ScBN2 [P-6m2] by DFT (LDA) => atomic volume 10 Å3/atom
half-Heusler HfNiSi, at 8 GPa by DFT-r2SCAN => atomic volume 15 Å3/atom
ordered Ta0.5Nb0.5N [P3m1], at 10 GPa by DFT-PBEsol => atomic volume 12 Å3/atom
ZrSeTe [P-6m2], +1% uniaxial strain along [11-20] by DFT (LDA) => atomic volume 26 Å3/atom
Co3IrSi8 [C2/m] by DFT-PBEsol => atomic volume 13 Å3/atom
Mg3CdGe2Si2N8 [P1] by PET-OMat-S (machine-learned potential) => atomic volume 12 Å3/atom
SiO2 [Ima2], +0.8% biaxial strain parallel to (001) by non-SCC DFTB (tight binding) => atomic volume 17 Å3/atom; vs experiment: unstrained SiO2 (P3221): volume 12.56 Å³/atom (diffraction)
cubic InN, uniaxial strain ε = +1.5% along [110] by GFN1-xTB (tight binding) => atomic volume 18 Å3/atom; vs experiment: unstrained InN (P63mc): volume 15.39 Å³/atom (diffraction)
Sn2Ge3Si7 [Cm], -1.5% uniaxial strain along [001] by GFN1-xTB (tight binding) => atomic volume 24 Å3/atom
Bi3Sb5 [R3m] by DFT-PBE => atomic volume 34 Å3/atom
AuBi2Sb2 [Aea2] by DFT-PBEsol => atomic volume 27 Å3/atom
NbZr3O8 [Pmmm] by MACE-MPA-0 (machine-learned potential) => atomic volume 11 Å3/atom